Computed values

## Pt4Si (space group #129)
GGA-PBEsol results
Voigt–Reuss–Hill shear modulus: 78.16 GPa
E_VRH: 212.4 GPa
C11: 331.4 GPa
C12: 233.1 GPa
C13: 193.6 GPa
C33: 354.1 GPa

## Yb5Si3(10-11) surface (space group #193), 11.9 Å thick film
HSE results
computed Eg: 0.0 eV

## NbCoP (space group P-62m), (10-10) surface, 15.6 Å film
GGA-PBEsol results
surface energy: 2.9 J/m²

## Nb4GaGe (space group #124)
r2SCAN+SOC results
remark: doubtful: it includes the strain energy of another functional's geometry
formation energy per atom: -0.4 eV atom⁻¹

## SrAg2In5, (010) surface slab, slab thickness of about 12 Å, indexed in the ordered cell, In atoms nearest the surface replaced with Tl
HSE03 results
vacuum work function: 3.8 eV

## Rb2TeO2F4(101) surface (space group #87), 5.1 Å thick film
GGA-PBEsol results
surface energy: 0.1 J/m²

## Ba3Si2As4(001) surface (space group #15), 9.7 Å thick film
r²SCAN results
conduction band minimum below the vacuum level: 2.8 eV

## Y2ScAg(110) surface (space group #123), 9.9 Å thick film
HSE results
computed Eg: 0.0 eV

## InAl2P2As (space group #186)
r²SCAN results
computed largest gap near EF: 1.234 eV
computed energy separation between the highest filled and lowest empty states: 1.234 eV

## SrCaGe (space group #129)
optPBE-vdW results
volume per atom: 32 A^3/atom
observed: SrCaGe (Pnma): volume = 30.77 Å³/atom (diffraction)

## Sb6S2Te7(110) surface (space group #12), 8.2 Å thick film
GGA-PBEsol results
conduction band minimum below the vacuum level: 4.5 eV

## ZrMoO4 (space group #141), Hf at the Zr position, 1/4 substitution
r2SCAN+rVV10 results
net spin magnetic moment per cell: 8 Bohr magnetons
largest local spin magnetic moment μ_spin: 1.437 Bohr magnetons

## W3MoS5Te3 (space group #156), Se at the Te position (site 1 of 3), 1/9 substitution
r2SCAN+rVV10 results
length of lattice vector a: 3.284 Å
cell parameter along the c axis: 26.30 Å
average distance from the impurity site to the 3 nearest atoms: 2.504 Å
ΔV_atom/V_atom: -0.695 %

## cubic double perovskite strontium aluminum niobate, In at the Nb position, 1/4 substitution
WC results
remark: doubtful: it includes the strain energy of another functional's geometry
energy of substitution: 8.9 eV

## Ag4CuZn5 (space group P4/mmm), (110) surface, 8.4 Å film
PET-MAD-S 1.6 (machine-learned potential) results
surface energy: 1.0 J/m²

## MgPbSnS3(11-20) surface (space group #156), 9.9 Å thick film
SCAN+rVV10 results
conduction band minimum below the vacuum level: 3.6 eV